Simulation summary

[GGA-PBE] MgFeF4 (Cmmm): volumetric mass density = 3.620 g/cm³, average nearest-neighbor distance = 2.022 Å, unit-cell edge length a = 6.766 Å, lattice parameter b = 6.871 Å, c-axis lattice parameter = 3.082 Å, ⟨d_NN⟩ (Fe site, 6-fold coordination) = 2.095 Å
[PET-OMAD-S (machine-learned potential)] 8H-carborundum, input structure: variant 1 in space group P63mc: volume per atom = 10 Å³ per atom [observed: volume = 10.34 Å³/atom (8-layer polytype, diffraction)]
[LAK] ordered In0.6Ga0.2Al0.2P (Imm2), [100]–[010] shear strain: +5.4%: directionally averaged hole effective mass (harmonic mean) = 0.274 m0
[GGA-PBEsol] V2O2Te (I41md): near-Fermi-level density of states (DOS, window half-width ≈ 0.2 eV) = 0.868 states/eV per atom, electron spin polarization in an energy window around E_F = 70.62 %, largest on-site spin moment = 1.353 Bohr magnetons
[rSCAN] Ti7NiSi8 (Pm): theoretical electronic band gap = 0.0 eV
[GGA-PBE] orthorhombic MgSiN2 (Pna21), +1% uniaxial strain along [100]: distance from N to its farthest first-shell neighbor = 1.777 Å, average Poisson strain = -0.252 %
[HSE06@PBE] Sb2STe2 (R3m), +1% biaxial strain in (0001), no Poisson relaxation (remark: doubtful: the k-points may have missed a band edge, or a crossing of bands): theoretical electronic band gap = 0.7 eV
[GGA-PBEsol] LaYAl2O6 (I-42m), +0.5% [001] uniaxial strain: unit-cell edge length a = 5.249 Å, c-axis lattice parameter = 7.576 Å, volumetric mass density = 6.010 g/cm³, average nearest-neighbor distance = 1.997 Å, shortest bond length from O to its first coordination sphere = 1.894 Å, distance from O to its farthest first-shell neighbor = 1.896 Å
[PET-MAD-S 1.6 (machine-learned potential)] ordered Sc0.5In0.5N (P4/mmm), uniaxially strained by +1% along [110], zero transverse strain: strain energy per atom = 1.189 meV per atom, applied uniaxial stress (σ > 0 for tension) = 3.151 GPa
[SevenNet-0 (machine-learned potential)] tetragonal monostrontium ruthenate (I4/mcm): energy relative to the Cmcm phase = -28.60 meV per atom
[PET-OMat-S+D3(BJ) (machine-learned potential)] ordered SnS0.5Se1.5 (P3m1), under biaxial strain of -1.5% in the (0001) plane: strain energy per atom = 4.268 meV per atom, avg. in-plane stress (+ = tension) = -1.869 GPa
[GGA-PBEsol] ordered In0.5Ga0.5As (P3m1), under biaxial strain of +1.5% in the (11-20) plane: out-of-plane strain ε_⊥ for the (11-20) orientation = -1.008 %
[r²SCAN] HfSiC2 (P63mc), +0.5% biaxial strain in the (10-10) plane: theoretical electronic band gap = 1.3 eV
[EAM (force field)] WMoAl10 (P312), -2% biaxial strain in the (0001) plane: strain energy per atom = 6.520 meV per atom, avg. in-plane stress (+ = tension) = -3.278 GPa
[GGA-PBE] Pb7S4Se3 (R-3m): Hill shear modulus = 30.03 GPa, Young's modulus E in the Hill approximation = 75.19 GPa, C11 = 88.26 GPa, C12 = 26.20 GPa, C13 = 37.12 GPa
[GGA-PBEsol] In2CuSn (P21/m): theoretical electronic band gap = 0.0 eV